Crystal & Space group & Method & Result & expt. \\
\hline
FeNi & C2/m, #12 & PBEsol & magnetization M 1.6 Bohr magnetons per atom & FeNi (alloy, Fm-3m): saturation moment per atom 1.64 μB (magnetic induction) \\
Sc5Ga2N7 & C2/m & PBE & mass per unit volume 4.947 g/cc; nearest-neighbor distance averaged over all atoms 2.193 angstrom; lattice parameter a 10.47 angstrom; cell parameter along the b axis 3.160 angstrom; lattice constant c 9.437 angstrom; lattice angle β of the conventional cell 96.16 ° & - \\